SevenNet-0 (machine-learned potential) predicts that the (11-20) surface of MgCd3SeTe3 in P3m1 (6.8 Å film) has a surface energy σ of 0.19 J/m2.
WC predicts that tetragonal La₅Tl₃ in I4/mcm (remark: doubtful: it includes the strain energy of another functional's geometry) has an E_f of -0.36 eV per atom.
LAK predicts that trigonal SrPb₂Te₃ in P3̄m1 has a harmonic mean of the directional hole effective masses of 0.267 m_0.
r2SCAN meta-GGA predicts that the neutral phosphorus self-interstitial in tetragonal InGa₄P₃As₂ in I4̄m2 (30-atom supercell, referenced to the pure elements) has a formation energy of 3.41 eV.
vdW-DF3-opt2 gives rhombohedral tungsten diboride (WB₂) in R3̄m a calculated bandgap of 0.00 eV. Experimentally, WB2 (P63/mmc) has a band gap of 0 eV (metallic, no gap).
EV93 predicts that a film, in (100) orientation, of Sr₂ZnPAs (ca. 14 Å thick, in the ordered crystal's own setting, outermost P sites occupied by N) has a calculated minimum direct energy gap of 0.586 eV.
PET-OMAD-S (machine-learned potential) predicts that monoclinic TiIrAu in C2/m has a K0 of 189 GPa.
HSE06 hybrid DFT gives the (112̄0) face of rhombohedral BaSrPBr in R3m (film thickness 4.5 Å) a valence band maximum below the vacuum level of 3.59 eV.
TM gives aluminum substituting for silicon in trigonal InSiS₃ in P3̄1m (substitution level 1/6) a calculated HOMO-LUMO gap of 0.236 eV.
rMS-RPBEl gives Mn2Fe4PdPtCo4 in C2/m a calculated bandgap of 0.00 eV.
TASK predicts that tetragonal La₈Si₅As in I4̄ has a density of states within about 0.4 eV of the Fermi energy of 0.590 states/eV per atom.
r2SCAN meta-GGA predicts that trigonal Ba₆NiAu in P3̄1c has a lattice parameter along the a axis of 7.894 Å, a cell parameter along the c axis of 15.12 Å, a crystallographic density Dx of 4.393 g/cm^3, a ⟨dNN⟩ of 3.139 Å and a min. internuclear distance of 3.118 Å.
TM predicts that Fe substituting for Rh in V6RhGa in Pm-3 (1 in 4) has a density of states within about 0.4 eV of the Fermi energy of 1.040 states/eV per atom.
r2SCAN meta-GGA gives ruthenium substituting for cobalt (next to 6 Co, 2 Pd and 4 Pt) in tetragonal Co₅Pt₂Pd in I4/mmm (substitution level 1/20) (remark: doubtful: the cells may differ in a second way, such as a distortion that only some of them made, so their differences needn't come from the stated change) a lattice parameter along the a axis of 5.292 Å, a cell parameter along the c axis of 7.371 Å and a relative change in volume per atom of 0.379 %.
HSE06 hybrid DFT gives MgTi2O4 in Cmcm a density of states within about 0.4 eV of the Fermi energy of 0.240 states/eV per atom.
r2SCAN meta-GGA predicts that a neutral aluminum-on-gallium antisite (site 2 of 2) in orthorhombic ordered Ga₀.₅Al₀.₅P in Pmm2 (48-atom supercell, referenced to the pure elements) has a formation energy of -0.43 eV.